DFT results

Within DD-RSH-CAM with spin-orbit coupling, NH₄In₄IBr₄ in Cm is found to have a calculated band gap of 2.3 eV. Ti₅Ge₃ in P6₃/mcm was studied in r2SCAN meta-GGA, where its formation energy per atom equals -0.8 eV per atom. Experiment gives Ti5Ge3 (P63/mcm) a formation enthalpy of -558.4 kJ/mol (powder, 298 K, Knudsen effusion mass spectrometry). Within r2SCAN+rVV10, the (142) Al₃Ge₁₀P₃ surface in Pmm2 (remark: may be polar) is found to have a specific surface energy of 1.3 J m-2. Within r2SCAN+rVV10, PtNiS₂Cl₂ in R3̄m is found to have a crystallographic density Dx of 5.40 g cm⁻³, an energy relative to the most stable decomposition products of 9 meV atom⁻¹ and a cohesive energy Ec of 4.08 eV per atom.